DFT results

Formula; Symmetry; System; experiment; Theory; Remark; Result
La4HF3Cl8; No. 44; at 0.5 GPa; -; HSE12; -; calculated band gap 5.87 eV
GeSc2Te4; No. 119; -; -; LDA; doubtful: it includes the strain energy of another functional's geometry; energy relative to the R3m structure 37.23 meV/atom
WPd4; No. 87; -; -; PBEsol; doubtful: the average over energy may be far from the value at the Fermi level itself, and can even change the other way; density of states within about 0.2 eV of the Fermi level 0.746 states/eV per atom
Zr2VS4Te2; No. 8; -; -; MS1; -; "density of states within about 0.2 eV of the Fermi level 0.344 states/eV per atom; spin polarisation near the Fermi level 56.71 %; largest spin moment on one atom 1.554 μB"
HfCrN; No. 129; -; -; r2SCAN; -; bulk modulus 265 GPa
CdO; No. 131; -; CdO (Fm-3m): volume 12.94 Å³/atom (diffraction); SevenNet-0 (machine-learned potential); -; volume 16.6 Å³/atom
Sr3V2O8; R-3m; -1% biaxial strain in the (10-10) plane; unstrained Sr3V2O8 (R-3m): optical gap 3.75 eV (powder, diffuse reflectance edge); HSE06; -; calculated band gap 5.37 eV
Au4Ga3P3; P3m1; -; -; revTPSS; -; density of states within about 0.2 eV of the Fermi level 0.330 states/eV per atom